In₃AlGa₂Se₆, two-dimensional structure by PBEsol (remark: doubtful) -> ionization energy 6.08 eV
Hf₃ZrS₈ (C2/m), -1.5% biaxial strain in the (100) plane by PBE+D3(BJ) (remark: doubtful) -> mean electron mass 0.48 m_e
monoclinic ZrO2 (P21/c), +1.5% biaxial strain in the (001) plane by PBE -> energy relative to the unstrained cell 5.783 meV/atom, mean in-plane stress, positive in tension 5.260 GPa
HfS₂, two-dimensional structure, on the lattice of PtS2 by HSE06@PBE -> electron affinity 4.85 eV
Mg3Sb2P4 (P-43m), +1.2% biaxial strain in the (001) plane by MACE-MPA-0 (machine-learned potential) -> energy relative to the unstrained cell 1.288 meV/atom, mean in-plane stress, positive in tension 0.679 GPa
21R-SiC, -0.8% biaxial strain in the (10-10) plane by PET-OMat-S (machine-learned potential) -> volume 10.3 Å³/atom; vs expt.: unstrained SiC (P3m1): volume 10.35 Å³/atom (diffraction)
WMoO4 (P-6m2), -0.5% uniaxial strain along [1-100] by PET-MAD-S 1.6+D3(BJ) (machine-learned potential) -> lowest optical phonon at the zone centre (negative if imaginary) 22.75 cm⁻¹
Sn₂CdSeTe₂ (P3m1) by PBEsol -> bulk modulus 53 GPa